Computed values

[r2SCAN+rVV10] Gd2NBr2(0001) (space group P-3m1): WF = 4.3 eV
[revTPSS] intermetallic SrLaGa4 (space group P6/mmm): D_calc = 5.77 g/cm^3, DOS at the Fermi level = 0.32 per eV per atom
[r2SCAN+U+rVV10] BaNi2(AsO4)2 (space group R-3): shear modulus of elasticity = 48 GPa, Young modulus = 120 GPa
[r2SCAN+rVV10] Hf6NiSb2 (hafnium nickel antimonide) (space group P-62m): shear modulus of elasticity = 81 GPa, Young modulus = 203 GPa
[r2SCAN] intermetallic LaYAu3 (space group Cmcm): calculated band gap = 0.0 eV
[r2SCAN] Ca2AgSbO6 (space group P2_1/m): total magnetic moment per atom = 0.0 μB/atom
[r2SCAN+rVV10] intermetallic Y3Fe2Ru4(01-1) (space group P-1): surface formation energy = 2.2 J/m2
[r2SCAN+rVV10] Sc5Si2Sb2 (space group Cmce): D_calc = 4.54 g/cm^3, energy relative to competing phases = -29 meV/atom, cohesive energy = 5.03 eV atom⁻¹, DOS at the Fermi level = 0.73 per eV per atom
[r2SCAN] intermetallic Hf3CuGa3 (space group Cmcm): enthalpy of formation = -0.5 eV atom⁻¹
[r2SCAN+rVV10] Cs2SnAs2Se9 (space group P21): D_calc = 4.77 g/cm^3, energy relative to competing phases = 0 meV/atom, cohesive energy = 3.08 eV atom⁻¹; vs measured: Cs2SnAs2Se9 (monoclinic): density 4.761 g/cm³ (single crystal, X-ray density)
[r2SCAN] La3ZnAlS7 (space group P63): average volume per atom = 23 Å^3/atom
[RPBE] intermetallic MgZrGa2(111) (space group P4/mmm) (remark: on (111), N next to Mg and Zr, H to Ga and Zr): dissociative adsorption barrier of gas-phase NH3 (RPBE) = 0.50 eV, dissociation barrier of adsorbed NH3 (RPBE) = 1.11 eV, RPBE transition-state energy for NH3 dissociation = 0.5 eV
[r2SCAN] Ti2SiN (space group P6_3/mmc), P at infinite dilution: solution energy of P on the N site = 0.90 eV, heat of solution of phosphorus on the nitrogen sublattice at the solubility limit = 2.33 eV, relaxation volume of P on the N site = 12.8 Å3
[r2SCAN+rVV10] Ag2GeTeSe2 (space group Imm2), (010) surface: WF = 5.0 eV
[an optimally tuned hybrid with spin-orbit coupling] GeNb2O6 (space group C2/c): calculated band gap = 3.1 eV
[r2SCAN+rVV10] InP (indium phosphide): average volume per atom = 25 Å^3/atom; vs measured: volume 25.27 Å³/atom (diffraction)
[r2SCAN+rVV10] ordered Rb0.5Na2.5As (space group P3m1): enthalpy of formation = -0.5 eV atom⁻¹
[HSE06] CdZn2O3 (cadmium zinc oxide) (space group Cc): calculated smallest direct gap = 1.73 eV, D_calc = 6.09 g/cm^3, energy relative to competing phases = 31 meV/atom
[r2SCAN] CuV2O6 (copper vanadium oxide) (space group P-1), (101) face: r²SCAN adsorption energy E_ads of molecularly adsorbed CH4 = -0.13 eV
[r2SCAN+rVV10] Li2Ba4Cd3As6 (lithium barium cadmium arsenide) (space group Cmcm): enthalpy of formation = -1.0 eV atom⁻¹
[r2SCAN] Sc2NiIr5B2 (scandium nickel iridium boride) (space group P4/mbm), (101) face, spin-unpolarized: surface formation energy = 2.5 J/m2
[PBEsol] CePt2Be2N (cerium platinum beryllium nitride) (space group I4/mmm): enthalpy of formation = -1.0 eV atom⁻¹
[HSE06] AsSe2 (space group C2): calculated smallest direct gap = 1.07 eV, calculated Eg^SOC = 1.01 eV
[HSE06] Ga2AlAsTe3 (space group Cc): calculated band gap = 1.4 eV